{"compound": "InGa₅P₆", "space_group": "Cm", "method": "GFN1-xTB (tight binding)", "bulk elastic modulus [GPa]": 71}
{"compound": "cubic perovskite CsPbF₃", "system": "+2% (001) biaxial strain", "method": "GGA-PBE", "ρ [g cm⁻³]": 5.450, "nearest-neighbor distance averaged over all atoms [Å]": 2.665, "shortest F nearest-neighbour distance [Å]": 2.426, "distance from fluorine to the furthest atom in its first coordination sphere [Å]": 2.497, "relative change in the (001) interplanar spacing [%]": -0.890, "observed": "unstrained CsPbF3 (Pm-3m): density = 6 g/cm³"}
{"compound": "GaAl₂N₃", "space_group": "C222", "system": "external pressure of 5 GPa", "method": "HSE06@PBE", "calculated lowest direct bandgap [eV]": 4.736, "observed": "GaAl2N3 (alloy, P63mc): band gap = 4.87 eV (film, optical transmittance and reflectance)"}
{"compound": "MgGeSn₄O₆", "space_group": "P4mm", "system": "external pressure of 1.5 GPa", "method": "rev-vdW-DF2", "a [Å]": 3.832, "lattice parameter c [Å]": 13.13, "ρ [g cm⁻³]": 5.751, "nearest-neighbor distance averaged over all atoms [Å]": 2.142, "shortest O nearest-neighbour distance [Å]": 1.972, "distance from oxygen to the furthest atom in its first coordination sphere [Å]": 2.254}